| Formula | Symmetry | Case | Method | Remark | Result | measured |
|---|---|---|---|---|---|---|
| orthorhombic Ba5(BO3)3F | Pnma, no. 62 | on the r2SCAN structure | G₀W₀@r2SCAN, plus r2SCAN's shift by spin-orbit coupling | - | computed smallest direct band-gap energy Eg,dir 6.62 eV | optical gap 5.42 eV (orthorhombic, Sr5(BO3)3F type, single crystal, 80 K, optical absorption) |
| SnF4 | I4/mmm | - | r2SCAN+rVV10 | - | volume per atom 12.7 Å^3/atom | volume 13.01 Å³/atom (diffraction) |
| tetragonal NdVO4 | I4_1/amd, no. 141 | - | rVV10 | - | volume per atom 14.9 Å^3/atom | volume 14.39 Å³/atom (diffraction) |
| Fe2MnSi | Fm-3m | - | HSE06 | - | volume per atom 13.0 Å^3/atom | volume 10.92 Å³/atom (diffraction) |
| cubic perovskite CaZrO3 | - | - | HSE06 | - | ΔHf -3.25 eV per atom | CaZrO3 (perovskite, Pnma): formation enthalpy -1766.9 kJ/mol (298.15 K) |
| zinc-blende MgS | - | on the r2SCAN structure | G₀W₀@HSE06 | - | computed smallest direct band-gap energy Eg,dir 5.71 eV | - |
| monoclinic LaPO4 | - | - | LDA | - | bulk modulus 127 GPa | bulk modulus 125 GPa (single crystal, high-pressure single-crystal X-ray diffraction) |
| rutile-type MgH2 | - | on the r2SCAN structure | CAM-B3LYP | - | computed smallest direct band-gap energy Eg,dir 9.07 eV | - |
| ilmenite FeTiO3 | R-3 | - | HSE06+D3 | D3 may have made this false | computed smallest direct band-gap energy Eg,dir 2.33 eV | - |
| fluorite-type LaH2 | Fm-3m | - | HSE06 | - | lattice constant a 5.653 Å | a = 5.663 Å |
| AlB2-type VB2 | P6/mmm, no. 191 | - | BLYP | - | ΔHf -0.62 eV per atom | formation enthalpy -48.7 kcal/mol (298 K) |
| rock-salt LiCl | Fm-3m, no. 225 | - | r2SCAN0 | - | static dielectric constant κ 12.1 | static permittivity 11.9 |
| tetragonal ThOSe | P4/nmm, no. 129 | - | vdW-DF2 | - | ΔHf -3.13 eV per atom | - |
| MnGa4 | Im-3m | - | vdW-DF2 | - | lattice constant a 5.804 Å | a = 5.596 Å (cubic PtHg4 type, 300 K, powder X-ray diffraction) |
| chalcopyrite ZnSiAs2 | - | on the r2SCAN+rVV10 structure | r2SCAN | - | ion-clamped dielectric constant 11.0 | electronic permittivity 10.308 (in the basal plane) |
| cubic CdSc2S4 | Fd-3m, no. 227 | - | revPBE+D3 | - | volume per atom 21.6 Å^3/atom | - |